BiCuIn₄Se₈ (R3m, No. 160), point defect V_In⁰ (4-fold site), 28 atoms/cell by HISS (remark: doubtful: the moment doesn't fit the electron count, so bands are partly filled on this k-mesh) -> calculated maximum gap around the Fermi energy 0.766 eV, calculated energy gap between occupied and unoccupied states 0.000 eV, M_tot per cell 1.25 μB, highest spin moment of any atom 0.125 μB
I (P2/c) by HSE06+D3(BJ) -> calculated maximum gap around the Fermi energy 1.400 eV, calculated energy gap between occupied and unoccupied states 1.400 eV; vs measured: I2 (orthorhombic): band gap = 1.3 eV (approximate value)
GeO₁₆SiSn₁₂ (P3m1, No. 156) by r²SCAN -> calculated maximum gap around the Fermi energy 2.115 eV, calculated energy gap between occupied and unoccupied states 2.115 eV
Sb₄Se₃Te₃, point defect V_Te⁰ (site 1 of 3) in a sheet, 20 atoms/cell by GGA-PBEsol -> calculated maximum gap around the Fermi energy 0.322 eV, calculated energy gap between occupied and unoccupied states 0.322 eV
cubic aluminium antimonide, point defect Na_Al, sublattice concentration 1/16 by r2SCAN0 -> calculated maximum gap around the Fermi energy 1.758 eV, calculated energy gap between occupied and unoccupied states 0.000 eV; vs measured: undoped AlSb (sphalerite, F-43m): band gap = 1.58 eV (300 K, indirect)
MgO₄SnZn₂ (Pmm2, No. 25) by DSH -> calculated maximum gap around the Fermi energy 2.420 eV, calculated energy gap between occupied and unoccupied states 2.420 eV
zinc-blende GaSb (F-43m), Sn substituting for Sb, 1 in 16 by r²SCAN -> calculated maximum gap around the Fermi energy 0.369 eV, calculated energy gap between occupied and unoccupied states 0.000 eV; vs measured: undoped GaSb (sphalerite, F-43m): band gap = 0.72 eV
Al₃GaMg₂O₈ (Cm, No. 8), point defect V_O⁰ (site 6 of 6), 56 atoms/cell by DD-PBE0 -> calculated maximum gap around the Fermi energy 4.830 eV, calculated energy gap between occupied and unoccupied states 4.830 eV
MgPbSe₂ (P1̄, No. 2) by vdW-DF3-opt2 -> calculated maximum gap around the Fermi energy 0.713 eV, calculated energy gap between occupied and unoccupied states 0.713 eV
pyrite-type N₂Si, point defect Co_Si, sublattice concentration 1/16 by HSE -> calculated maximum gap around the Fermi energy 2.695 eV, calculated energy gap between occupied and unoccupied states 2.004 eV, M_tot per cell 1 μB, highest spin moment of any atom 1.015 μB
Cu₂GeTe₄Zn (I4̄, No. 82) by HISS (remark: doubtful) -> calculated maximum gap around the Fermi energy 1.151 eV, calculated energy gap between occupied and unoccupied states 1.151 eV
K₃Nb₂O₉Ta (Pm, No. 6), point defect V_Nb⁰ (site 1 of 2), 30 atoms/cell by HSE -> calculated maximum gap around the Fermi energy 0.752 eV, calculated energy gap between occupied and unoccupied states 0.000 eV, M_tot per cell 5 μB, highest spin moment of any atom 0.958 μB
Ba2BiSbO6 (R-3) by r²SCAN -> calculated maximum gap around the Fermi energy 2.339 eV, calculated energy gap between occupied and unoccupied states 2.339 eV
As₄Ga₇P₂Sb (R3m, No. 160), point defect Pb_Ga (site 3 of 7), sublattice concentration 1/21 by HSE (remark: doubtful: the moment doesn't fit the electron count, so bands are partly filled on this k-mesh) -> calculated maximum gap around the Fermi energy 0.227 eV, calculated energy gap between occupied and unoccupied states 0.000 eV, M_tot per cell 0.500 μB, highest spin moment of any atom 0.060 μB
alpha-trizinc divanadate, point defect Ti_Zn (site 2 of 2), sublattice concentration 1/6 by HSE (remark: doubtful) -> calculated maximum gap around the Fermi energy 1.897 eV; vs measured: undoped Zn3V2O8 (Cmce): band gap = 2.96 eV (powder, UV-vis absorption edge with integrating sphere)
Br₆Cs₂HgPd (I4/mmm, No. 139) by DD-r2SCANH -> calculated maximum gap around the Fermi energy 2.495 eV, calculated energy gap between occupied and unoccupied states 2.495 eV
InSiTe₃ (P3̄1m, No. 162), point defect Rh_In, sublattice concentration 1/6 by DSH -> calculated maximum gap around the Fermi energy 1.240 eV, calculated energy gap between occupied and unoccupied states 1.240 eV
α-caesium tetraiodocadmate by HSE -> calculated maximum gap around the Fermi energy 3.881 eV, calculated energy gap between occupied and unoccupied states 3.881 eV
Sc3InS6 (R3), As substituting for S (site 2 of 2), 4.17% As by HISS -> calculated maximum gap around the Fermi energy 1.734 eV, calculated energy gap between occupied and unoccupied states 1.734 eV, M_tot per cell 1 μB, highest spin moment of any atom 0.465 μB
α-SnS (Pnma), Se substituting for S, 1 in 16 by r2SCANh -> calculated maximum gap around the Fermi energy 1.538 eV, calculated energy gap between occupied and unoccupied states 1.538 eV; vs measured: undoped SnS (Pnma): band gap = 1.01 eV (powder, diffuse reflectance spectroscopy)
Ga₂In₅P₇ (R3m, No. 160), point defect Al_Ga (site 2 of 2), sublattice concentration 1/6 by HSE -> calculated maximum gap around the Fermi energy 1.467 eV, calculated energy gap between occupied and unoccupied states 1.467 eV
As₂B₅N₂P (Cm, No. 8) by DD-r2SCANH -> calculated maximum gap around the Fermi energy 1.520 eV, calculated energy gap between occupied and unoccupied states 1.520 eV
Bi₂O₆Sr (P3̄1m, No. 162) by DD-r2SCANH -> calculated maximum gap around the Fermi energy 3.733 eV, calculated energy gap between occupied and unoccupied states 3.733 eV; vs measured: optical gap = 1.93 eV (diffuse reflectance)
rhombohedral LaGaO3 (R-3c) by DD-PBE0 -> calculated maximum gap around the Fermi energy 5.847 eV, calculated energy gap between occupied and unoccupied states 5.847 eV; vs measured: LaGaO3 (orthorhombic perovskite, Pnma): band gap = 4.4 eV
Al₄AsGa₂Sb₅ (C2, No. 5), point defect Te_Sb (site 2 of 5), sublattice concentration 1/15 by HSE -> calculated maximum gap around the Fermi energy 1.081 eV, calculated energy gap between occupied and unoccupied states 0.000 eV
AsBe₂P₃Sn₂ (C2, No. 5), point defect Si_Sn, sublattice concentration 1/12 by N12 (remark: doubtful: the cell isn't fully relaxed) -> calculated maximum gap around the Fermi energy 0.864 eV, calculated energy gap between occupied and unoccupied states 0.864 eV
bunsenite (nickel monoxide), point defect C_O, sublattice concentration 1/16 by HSE (remark: not the ground state) -> calculated maximum gap around the Fermi energy 1.596 eV, M_tot per cell 28 μB, highest spin moment of any atom 1.742 μB; vs measured: undoped NiO (NaCl type, Fm-3m): band gap = 4.0 eV (approximate experimental value)
Mg₂S₅SeZn₄ (Cm, No. 8), point defect V_S⁰ (site 5 of 5), 36 atoms/cell by DD-RSH-CAM (remark: doubtful: the step to a band edge, which was taken from another method's bands, may not hold here) -> calculated maximum gap around the Fermi energy 3.885 eV, calculated energy gap between occupied and unoccupied states 3.885 eV
monoclinic indium digermanate, point defect Be_In, sublattice concentration 1/6 by r2SCAN+rVV10 -> calculated maximum gap around the Fermi energy 2.776 eV, calculated energy gap between occupied and unoccupied states 0.000 eV; vs measured: undoped In2Ge2O7 (C2/m): band gap = 4.43 eV
Al7P6As (R3m) by LAK -> calculated maximum gap around the Fermi energy 2.027 eV, calculated energy gap between occupied and unoccupied states 2.027 eV
HgMg₃S₄ (Pmn2₁, No. 31), point defect P_S (site 1 of 3), sublattice concentration 1/16 by r2SCAN0 (remark: doubtful) -> calculated maximum gap around the Fermi energy 2.429 eV
CrF₆Mg (P312, No. 149), point defect Fᵢ⁰, 24 atoms/cell by HSE (remark: doubtful) -> calculated maximum gap around the Fermi energy 2.969 eV